DFT results

| compound | symmetry | system | theory | remark | result | measured |
|---|---|---|---|---|---|---|
| Ga3AlN4 | Pmn21, orthorhombic | - | HSE06 | - | net magnetic moment 0.00 μB per atom | - |
| NdOF | Pnma, orthorhombic | - | the Bethe-Salpeter equation (on r2SCAN's bands) | - | binding energy of the lowest singlet exciton by the Bethe-Salpeter equation 1.256 eV; height of the first bright exciton above the lowest singlet 82 meV; separation of the lowest singlet from the first that isn't dark 82 meV; total oscillator strength of the first bright exciton 1.67 per nm³; best-polarised oscillator strength of the first bright exciton 5.0 per nm³; height of the lowest singlet exciton above the lowest triplet 178.0 meV | - |
| HgTiSe2 | P-3m1, trigonal | - | r2SCAN+rVV10 | - | density 6.92 g/cm³; energy above competing phases 40 meV/atom; cohesive energy 3.70 eV/atom; states at Fermi level 0.26 per eV per atom | - |
| MgSe2 | Pnnm, orthorhombic | temperature: 300 | r²SCAN | - | lattice thermal conductivity in its best direction at 300 K by the Boltzmann equation in r2SCAN 8.88 W/(m K); mean lattice thermal conductivity with one isotope of each element at 300 K by the Boltzmann equation in r2SCAN 7.14 W/(m K); share of the heat-carrying phonons' scattering that is by four-phonon collisions at 300 K by the Boltzmann equation in r2SCAN 11.3 %; free path beyond which half of the heat is carried at 300 K by the Boltzmann equation in r2SCAN 27.9 nm; lattice thermal conductivity along a at 300 K by the Boltzmann equation in r2SCAN 6.32 W/(m K); lattice thermal conductivity along b at 300 K by the Boltzmann equation in r2SCAN 5.26 W/(m K) | - |
| CsTaB2O6 | Pmn21 | (010) surface | r²SCAN | - | surface energy 0.45 J/m² | - |
| Hf2TiSiO8 | I-4, tetragonal | - | r²SCAN | - | static dielectric constant 19.5 | - |
| tetragonal CsAuCl3 perovskite | I4/mmm, tetragonal | - | r2SCAN+rVV10 | - | volume 29.1 Å³ per atom | volume = 30.49 Å³/atom (diffraction) |
| LiSi2As3 | Cmc21, orthorhombic | temperature: 300 | Boltzmann equation in r2SCAN+rVV10 | - | mean lattice thermal conductivity in r2SCAN with dispersion forces at 300 K 14.1 W/(m K); lattice thermal conductivity in its worst direction at 300 K by the Boltzmann equation in r2SCAN 13.44 W/(m K); ratio of the best direction's lattice thermal conductivity to the worst's at 300 K by the Boltzmann equation in r2SCAN 1.14; mean width of the phonons, as a share of their frequency, at 300 K by the Boltzmann equation in r2SCAN 0.48 %; share of the lattice thermal conductivity that is tunnelling between modes at 300 K by the Boltzmann equation in r2SCAN 0.91 % | - |
| Sc2(CHN2)(CH2O2N)(OH)2F2 | P1, triclinic | - | HSE06 | - | computed band gap 4.99 eV | - |
| Be3TeSe2 | Imm2, orthorhombic | temperature: 300, grain: 20 | Boltzmann equation in PET-MAD, on a structure that the potential relaxed and DFT didn't | - | share of the lattice thermal conductivity that is tunnelling between modes at 300 K by the Boltzmann equation in a learned potential 0.13 %; share of the heat-carrying phonons' scattering that is by four-phonon collisions at 300 K by the Boltzmann equation in a learned potential 7.1 %; free path beyond which half of the heat is carried at 300 K by the Boltzmann equation in a learned potential 154.1 nm; lattice thermal conductivity along a at 300 K by the Boltzmann equation in a learned potential 54.46 W/(m K); lattice thermal conductivity along b at 300 K by the Boltzmann equation in a learned potential 37.46 W/(m K); lattice thermal conductivity along c at 300 K by the Boltzmann equation in a learned potential 41.63 W/(m K) | - |
| Rb2CdZn2GeTe6 | C2/c | - | HSE06 | - | computed band gap 1.29 eV | - |
| Ca7YPd8 | Pmm2, orthorhombic | - | r²SCAN | - | density 5.51 g/cm³; energy above competing phases 6 meV/atom; cohesive energy 3.93 eV/atom | - |
| InAl4N5 | Cmc21, orthorhombic | - | r2SCAN+rVV10 | - | bulk modulus 197 GPa | - |
| Na2Ni5CoO12 | P2/m, monoclinic | - | r2SCAN+U | - | density 4.32 g/cm³; energy above competing phases 11 meV/atom | - |
| Lu4SiSe3 | I4/mmm, tetragonal | spin-orbit: if heavy | the bands' velocities (r2SCAN, with PBEsol's spin-orbit correction) | - | plasma energy in r2SCAN 4.61 eV | - |
| Rh3AgIn4 | Im-3m | - | r2SCAN+rVV10 | - | formation energy -0.36 eV per atom | - |
| Ge3TeSe2 | P3m1, trigonal | temperature: 600, bands: hse06, carriers: electrons, doping: 19 | r2SCAN's bands fitted to HSE06's (with spin-orbit coupling) | - | band gap of the bands used, in HSE06 with spin-orbit coupling 0.56 eV | - |
| SbTe2 | C2/m, monoclinic | temperature: 900, bands: hse06, carriers: electrons, doping: 19 | r2SCAN's bands fitted to HSE06's (with spin-orbit coupling) | - | band gap of the bands used, in HSE06 with spin-orbit coupling 0.48 eV | - |
| V5WSi2 | P-4m2, tetragonal | - | r²SCAN | - | energy above competing phases 2 meV/atom; states at Fermi level 1.13 per eV per atom | - |
| hexagonal Sb2Te | P-3m1 | (0001) surface | r2SCAN+rVV10 | - | surface energy 0.21 J/m² | - |
| Tl6Ti2O6S | C2/m, monoclinic | - | r2SCAN+rVV10 | - | change of the mean refractive index with pressure 99.94 10⁻³ per GPa; largest acousto-optic figure of merit for longitudinal sound 551.18 10⁻¹⁵ s³/kg; largest Brillouin figure n⁷p²/ρv 3449 10⁻⁹ m² s/kg | - |
| MoO3 | Pmc21 | - | r²SCAN | - | shear modulus 39.6 GPa; Young's modulus 83.8 GPa | - |
| BaPt2Au(10-14) surface | R-3m, rhombohedral | - | PBEsol | - | surface energy 0.97 J/m² | - |
| TlCu3O2 | C2/m, monoclinic | temperature: 300 | HSE06 | - | lattice thermal conductivity along c at 300 K by the Boltzmann equation in HSE06 0.30 W/(m K) | - |
| Li10Au3Zn4GaAl2As10(150) surface | C2, monoclinic | - | r²SCAN | - | surface energy 0.56 J/m² | - |
| LiMgMn2GeAs | Pmma, orthorhombic | - | r²SCAN | - | formation energy -0.48 eV per atom | - |
| KNa5(O2)3(120) surface | Amm2, orthorhombic | alt. termination | r²SCAN | - | surface energy 0.57 J/m² | - |
| HfSe3 | P21/m, monoclinic | - | optB86b-vdW | - | density 7.37 g/cm³; energy above competing phases -25 meV/atom; states at Fermi level 0.09 per eV per atom | - |
| BeSiP2 | Pca21, orthorhombic | - | r²SCAN | without LO-TO splitting | highest zone-center phonon frequency 600 cm⁻¹ | - |
| Pb4Se3S | Pm-3m, cubic | - | r2SCAN+rVV10 | - | shear modulus 31 GPa; Young's modulus 79 GPa | - |
| LaAcAl2O6(110) surface | P4/mmm, tetragonal | - | r²SCAN | - | ionization potential 6.20 eV | - |
| ScNb4C4N | P4/nmm | - | r²SCAN | - | net magnetic moment 0.00 μB per atom | - |